{"compound": "Tl₂Pb₂CrO₆", "space_group": "I4/mmm", "method": "DFT (PBE)", "net magnetic moment [μB/atom]": 0.12}
{"compound": "AlV3O6", "space_group": "Pm", "method": "SevenNet-l3i5 (machine-learned potential)", "remark": "doubtful: it relaxed to a cell whose proportions differ from the given one's by over 8%", "bulk modulus [GPa]": 160}
{"compound": "ordered W₀.₅Mo₀.₅O₃", "space_group": "P4mm", "system": "uniaxial strain ε = -0.8% along [100]", "method": "MACE-MPA-0 (machine-learned potential)", "volume [Å³/atom]": 14.5}
{"compound": "LaYSc₂O₆", "space_group": "P-3m1", "method": "DFT-LDA", "lattice constant a [Å]": 3.612, "lattice constant c [Å]": 12.04, "density [g/cm³]": 5.049, "mean distance to the nearest neighbour [Å]": 2.079, "shortest distance from O to its first shell of neighbours [Å]": 1.986, "longest distance from O to its first shell of neighbours [Å]": 2.085}
{"compound": "half-Heusler MgAuSn", "space_group": "F-43m", "system": "at 6 GPa", "method": "DFT (PBE)", "lowest optical phonon at the zone centre (negative if imaginary) [cm⁻¹]": 145.5}
{"compound": "ZnSnBr6", "system": "sheet, +2% biaxial strain in its plane", "method": "RPBE+D3", "ionization energy [eV]": 7.13}
{"compound": "yttrium scandate (YScO₃)", "space_group": "P3m1", "system": "under 4.5 GPa pressure", "method": "DFT (PBEsol)", "volume [Å³/atom]": 11.7}
{"compound": "magnesium cyanamide (MgCN₂)", "space_group": "R-3m", "method": "TASK", "hole mass (harmonic mean over directions) [m_e]": 1.226}
{"compound": "Sn₂Si₂SO₇", "space_group": "Cm", "method": "DFT-LDA", "remark": "doubtful", "hole mass (harmonic mean over directions) [m_e]": 0.988}
{"compound": "Cd₂ZnS₃", "space_group": "P3m1", "method": "Stillinger-Weber (force field)", "elastic constant C44 [GPa]": 34.89, "Poisson's ratio (Hill average)": 0.269, "longitudinal speed of sound in a polycrystal [km/s]": 5.226, "transverse speed of sound in a polycrystal [km/s]": 2.937, "elastic Debye temperature [K]": 342.1}
{"compound": "ZnGeN2", "space_group": "R3m", "system": "at 3 GPa", "method": "DFT (PBEsol)", "calculated band gap [eV]": 0.00, "experiment": "ZnGeN2 (Pna21) at ambient pressure: band gap 3.2 eV"}
{"compound": "ZrMoO₅", "space_group": "Pm", "system": "ε_biax = +2% in the (010) plane, all other strains zero", "method": "DFT (PBEsol)", "calculated band gap [eV]": 0.90}
{"compound": "InAlZnO₄", "space_group": "R3m", "method": "DFT (PBEsol)", "static dielectric constant": 9.9}
{"compound": "CdSnO3", "space_group": "R32", "method": "r2SCAN meta-GGA", "formation energy [eV/atom]": -1.60}
{"compound": "α-yttrium dicarbide", "method": "DFT-LDA", "density of states within about 0.2 eV of the Fermi level [states/eV per atom]": 0.250, "mean Fermi velocity [10⁵ m/s]": 9.496}
{"compound": "Fe₅Co₄Ni", "space_group": "P4/mmm", "system": "+0.5% biaxial strain parallel to (001)", "method": "DFT (PBEsol)", "net magnetic moment [μB/atom]": 2.12, "experiment": "unstrained Fe5Co4Ni (alloy, Im-3m): saturation moment per atom 2.126 μB (300 K, VSM saturation at room temperature)"}